Computed values

## Si5C in No. 44
DFT-PBEsol results
calculated energy band gap: 0.0 eV

## rock-salt ZrN, (001) facet, thickness t = 15.9 Å
DFT-PBEsol results
calculated energy band gap: 0.0 eV
experiment: bulk ZrN (NaCl type, Fm-3m): band gap 0 eV (a metal, no gap)

## CuAl3 in No. 12, (010) facet, thickness t = 7.0 Å
DFT-PBE results
calculated energy band gap: 0.0 eV

## GeSi2O6 in C2
WC results
calculated energy band gap: 4.4 eV

## C16 Zr2Ni, (101) facet, thickness t = 8.2 Å
DFT-PBE results
calculated energy band gap: 0.0 eV
experiment: bulk Zr2Ni (I4/mcm): band gap 0 eV (a metal, no gap)

## Li3As in No. 225, (110) facet, thickness t = 19.5 Å
HSE03 results
calculated energy band gap: 1.6 eV

## Ta4WC5 in No. 12
DFT-r2SCAN results
calculated energy band gap: 0.0 eV

## CdZn2S2Se in No. 44, (100) facet, thickness t = 4.0 Å
HSE06@PBE results
calculated energy band gap: 3.3 eV

## CaF2, (010) film, ≈8 Å thick, F → Cl substitution at the outermost F sites
PBE0@PBE results
calculated energy band gap: 5.9 eV

## 1T-HfSe2 in P-3m1, sheet, 2 layers
PBE+D3(BJ) results
calculated energy band gap: 0.4 eV
experiment: bulk HfSe2 (CdI2-type layered hexagonal, P-3m1): band gap 1.22 eV (single crystal, 300 K, optical absorption)

## Li3Bi in No. 71
HSE03 results
calculated energy band gap: 0.7 eV
experiment: Li3Bi (Fm-3m): band gap 0.7 eV (thermal gap)

## TiSnAs2Te2 in No. 44
DFT-PBE results
calculated energy band gap: 0.0 eV

## Au, (110) film, ca. 9 Å thick
DFT-PBEsol results
calculated energy band gap: 0.0 eV

## CdMg2ZnSe2Te2 in Cmm2
HSE06@PBE results
calculated energy band gap: 2.0 eV

## TiPtSi in No. 62
DFT (LDA) results
calculated energy band gap: 0.0 eV

## GaAl5 in C2/m, (100) surface, 6.0 Å film
PBE+rVV10L results
calculated energy band gap: 0.0 eV